Simulation summary

| Formula | Space group | Case | Method | Average volume per atom [Å³/atom] | observed |
|---|---|---|---|---|---|
| Mg3CTe | Pm-3m | -2.4% biaxial strain in the (001) plane | PBEsol | 17.2 | - |
| Ti2NbN3 | Immm | -0.75% uniaxial strain along [100] | PBE | 10.0 | - |
| AlInSc₃N₅ | Imm2, #44 | (001) in-plane biaxial strain of -1.5% | PET-OMat-S (machine-learned potential) | 11.0 | - |
| In8N7As | Cm | -1% biaxial strain in the (100) plane | PET-MAD-S 1.6 (machine-learned potential) | 16.6 | - |
| Zn₃Mg₃SSe₅ | Cm, #8 | (001) in-plane biaxial strain of +2.25% | LDA | 24.0 | - |
| ZrPbO₃ | Amm2, #38 | - | PET-MAD-S 1.6 (machine-learned potential) | 14.6 | volume 14.36 Å³/atom (diffraction) |
| W₂SnSiO₈ | Imm2, #44 | - | MACE-MPA-0 (machine-learned potential) | 11.4 | - |
| O3-CoLiO₂ | - | uniaxially strained by +1% along [0001] | PET-OMAD-S (machine-learned potential) | 8.0 | unstrained CoLiO2 (R-3m): volume 8.04 Å³/atom (298 K, diffraction) |
| NbTiN₂ | P4/mmm, #123 | - | PET-MAD-S 1.6 (machine-learned potential) | 10.2 | - |
| ZnCdO₂ | R3m, #160 | - | PBE | 14.6 | - |
| CdSr₂GeO₅ | Pmm2, #25 | - | PBE | 15.9 | - |
| tetragonal Al₃Zr | - | (001) in-plane biaxial strain of +4.5% | r2SCAN | 18.4 | unstrained Al3Zr (I4/mmm): volume 17.28 Å³/atom (diffraction) |
| Ag3Al | Fm-3m | - | EAM (force field) | 17.7 | - |
| IrTiSi₂ | P2₁/m, #11 | - | r2SCAN | 14.2 | - |
| BaSrTiRuO6 | P4mm | - | PBE | 12.7 | - |
| MoNbN2 | I41/amd | - | PBEsol | 10.2 | - |
| Ni₂CoSi₆ | I4/mmm, #139 | (110) in-plane biaxial strain of -0.5% | SevenNet-l3i5 (machine-learned potential) | 13.1 | - |
| NbVCN | R3m, #160 | - | PET-OMat-S (machine-learned potential) | 10.2 | - |
| cubic LiI | - | - | PET-OMat-S (machine-learned potential) | 27.2 | volume 27.00 Å³/atom (diffraction) |
| Si₃Sn | P4̄m2, #115 | (001) in-plane biaxial strain of -0.8% | r2SCAN | 23.2 | - |
| Al₄ZnMgO₈ | Cm, #8 | (001) in-plane biaxial strain of +0.75% | PBE | 10.1 | - |
| Hf₂LaKO₆ | I4̄2m, #121 | uniaxially strained by -1.5% along [001] | PBEsol | 13.4 | - |
| In₃AlN₄ | Cm, #8 | - | GFN1-xTB (tight binding) | 16.1 | - |
| Ba4Zr3PbO12 | Im-3m | - | PBE | 15.6 | - |
| Zr2HfO6 | P-3m1 | - | r2SCAN | 10.9 | - |
| TaHf | Cm, #8 | - | PET-MAD-S 1.6 (machine-learned potential) | 20.1 | - |
| SnPbTe₂ | P4/mmm, #123 | uniaxially strained by +0.8% along [001] | r2SCAN | 33.9 | - |
| RuCo2NiSi8 | P2/m | -3.6% biaxial strain in the (100) plane | GFN1-xTB (tight binding) | 15.1 | - |
| Mg₈S₄Se₃Te | P3m1, #156 | (0001) in-plane biaxial strain of +0.75% | PBE | 26.0 | - |
| In₂Mg₂O₅ | C2/m, #12 | - | SevenNet-l3i5+D3(BJ) (machine-learned potential) | 12.0 | - |
| TlSe-type GaInSe₂ | - | (100) in-plane biaxial strain of -1.5% | rVV10 | 26.4 | - |
| Ir₅VTm₂C₂ | P4/mbm, #127 | - | PBE | 14.2 | - |